Calculated properties

PBEsol gives orthorhombic CdPb3TeSSe2 in Amm2, orthorhombic a cell volume per atom of 28.3 Å^3/atom.
HSE06 predicts that tetragonal barium iron carbide BaFe2C2 in I4/mmm, tetragonal (under biaxial strain of -3% in the (001) plane) has a cell volume per atom of 13.1 Å^3/atom.
OFR2 gives monoclinic strontium zinc platinum oxide SrZnPtO4 in P2/m, monoclinic a cell volume per atom of 13.8 Å^3/atom.
HSE06 gives monoclinic ordered Ga0.25Al0.25In0.5As0.5P0.25Sb0.25 in Pm, monoclinic a cell volume per atom of 26.4 Å^3/atom.
SevenNet-l3i5 (machine-learned potential) predicts that monoclinic In2GeBr2I2 in C2/m, monoclinic has a cell volume per atom of 37.3 Å^3/atom.
PBEsol gives Mg2In2IBr3Cl2 in Fmmm a cell volume per atom of 28.2 Å^3/atom.
r²SCAN predicts that CsIF6 in R-3 (+1% biaxial strain in the (10-10) plane) has a cell volume per atom of 19.2 Å^3/atom.
optB88-vdW gives SnS2 in Pnnm a cell volume per atom of 27.6 Å^3/atom.
PBEsol predicts that zincite (zinc monoxide) has a cell volume per atom of 11.8 Å^3/atom. Measurements on it find a volume of 11.80 Å³/atom (diffraction).
AM05 predicts that Sr2GaO4 in I4/mmm has a cell volume per atom of 13.6 Å^3/atom.
GAM gives orthorhombic GaHBr in Immm, orthorhombic a cell volume per atom of 29.6 Å^3/atom.
PBEsol predicts that hexagonal zirconium aluminum oxide Zr2AlO in P63/mmc, hexagonal has a cell volume per atom of 15.7 Å^3/atom.
PBEsol gives tetragonal ordered Mg0.25Zn0.75Te in P-4m2, tetragonal a cell volume per atom of 29.2 Å^3/atom.
HSE06 predicts that trigonal ruthenium tungsten aluminum nitride RuW2AlN4 in P3m1, trigonal has a cell volume per atom of 11.2 Å^3/atom.
optB88-vdW predicts that tetragonal SrPd2SiAs in I4mm, tetragonal has a cell volume per atom of 19.7 Å^3/atom.
PBEsol predicts that tetragonal IrAlCu6 intermetallic in P4/mmm, tetragonal has a cell volume per atom of 12.0 Å^3/atom.
SevenNet-l3i5+D3(BJ) (machine-learned potential) predicts that triclinic cadmium aluminum chloride CdAlCl4 in P-1, triclinic has a cell volume per atom of 28.3 Å^3/atom.
r²SCAN predicts that monoclinic K2H2S in C2/c, monoclinic has a cell volume per atom of 20.5 Å^3/atom.
r²SCAN gives trigonal Ba3HfZrTiO9 in P3m1, trigonal (under biaxial strain of +1% in the (0001) plane) a cell volume per atom of 14.2 Å^3/atom.
WC gives tetragonal Ba2InO3F in P4/nmm, tetragonal (under biaxial strain of -2% in the (001) plane) a cell volume per atom of 16.8 Å^3/atom.
LDA predicts that cubic W3Ti intermetallic in Pm-3n, cubic has a cell volume per atom of 15.4 Å^3/atom.
r²SCAN gives rhombohedral ordered PbSe0.8Te0.2 in R-3m, rhombohedral a cell volume per atom of 30.5 Å^3/atom.
r2SCAN+rVV10 predicts that rhombohedral ordered Ga0.75Al0.25P0.5Sb0.5 in R3m, rhombohedral (uniaxial [11-20] strain of +1.2%) has a cell volume per atom of 24.4 Å^3/atom.
vdW-DF gives tetragonal In3AuBi4 intermetallic in I-42m, tetragonal a cell volume per atom of 41.5 Å^3/atom.
PET-OMat-S (machine-learned potential) gives orthorhombic ordered Ga0.4Al0.6N in Imm2, orthorhombic (at 10 GPa) a cell volume per atom of 10.5 Å^3/atom.
PBEsol predicts that monoclinic copper(II) metaborate in C2/c, monoclinic (remark: not the ground state) has a cell volume per atom of 8.0 Å^3/atom. Measurements on CuB2O4 (I-42d) find a volume of 8.90 Å³/atom (diffraction).
PET-OMat-S (machine-learned potential) gives LiHfIrSn in F-43m a cell volume per atom of 16.8 Å^3/atom.
HSEsol+SOC predicts that hexagonal AuIn intermetallic in P63/mmc, hexagonal has a cell volume per atom of 21.5 Å^3/atom.
OFR2 gives Pd3In2Ge in P6/mmm a cell volume per atom of 19.3 Å^3/atom.
PET-OMAD-S+D3(BJ) (machine-learned potential) gives In3NP2 in C222 a cell volume per atom of 21.1 Å^3/atom.
r²SCAN predicts that rhombohedral manganese hafnium fluoride MnHfF6 in R-3, rhombohedral (remark: doubtful: the cell may not be fully relaxed) has a cell volume per atom of 17.1 Å^3/atom.
r²SCAN predicts that Zr2Al in I4/mcm (+3% uniaxial strain along [100]) has a cell volume per atom of 21.2 Å^3/atom.